| crystal | space group | system | method | average volume per atom [Å³ per atom] | measured |
|---|---|---|---|---|---|
| orthorhombic ordered CdS<sub>0.25</sub>Se<sub>0.75</sub> | Pmm2, #25 | pressure: 2 GPa | rev-vdW-DF2 | 21.8 | - |
| hexagonal ordered W<sub>0.5</sub>Mo<sub>0.5</sub>N | P6<sub>3</sub>/mmc, #194 | - | DFT-PBE | 10.2 | - |
| rhombohedral Mg<sub>2</sub>Cd<sub>4</sub>ZnS<sub>7</sub> | R-3m, #166 | - | PET-OMAD-S (machine-learned potential) | 18.5 | - |
| Ga2PSb | P-4m2 | - | r2SCAN+D4 | 24.0 | - |
| fergusonite lanthanum niobate | - | +3% isotropic strain within the (001) plane | DFT-PBEsol | 14.0 | unstrained LaNbO4 (C2/c): volume 13.85 Å³/atom (diffraction) |
| NiFe | Pm-3m | - | DFT-PBE | 11.6 | NiFe (P4/mmm): volume 11.49 Å³/atom (diffraction) |
| rhombohedral B<sub>6</sub>Sb | R-3m, #166 | - | MACE-MPA-0 (machine-learned potential) | 10.6 | - |
| rhombohedral ordered RuGe<sub>0.25</sub>Si<sub>0.75</sub> | R3, #146 | - | DFT-r2SCAN | 13.4 | - |
| tetragonal Ge<sub>2</sub>SnSiN<sub>4</sub> | I-4, #82 | - | DFT-PBE | 14.5 | - |
| orthorhombic BiGaS<sub>2</sub>Te | Imm2, #44 | - | DFT-r2SCAN | 33.2 | - |
| monoclinic Gd<sub>2</sub>Pr<sub>3</sub>Ni<sub>2</sub> | C2/c, #15 | - | PBE+U | 27.7 | - |
| rhombohedral RuVO<sub>3</sub> | R3c, #161 | - | PET-OMat-S (machine-learned potential) | 10.5 | - |
| tetragonal MgSnO<sub>2</sub> | P4mm, #99 | - | rev-vdW-DF2 | 16.5 | - |
| orthorhombic NiGe | Pnma | - | DFT-PBEsol | 13.1 | volume 13.40 Å³/atom (diffraction) |
| rhombohedral ordered In<sub>0.5</sub>Al<sub>1.5</sub>O<sub>3</sub> | R3, #146 | +1% isotropic strain within the (0001) plane | MACE-MPA-0 (machine-learned potential) | 9.8 | - |
| cubic CsPbBr3 | Pm-3m | +2% biaxial strain in the (111) plane | PET-OMat-S (machine-learned potential) | 43.9 | unstrained CsPbBr3 (Pm-3m): volume 40.45 Å³/atom (diffraction) |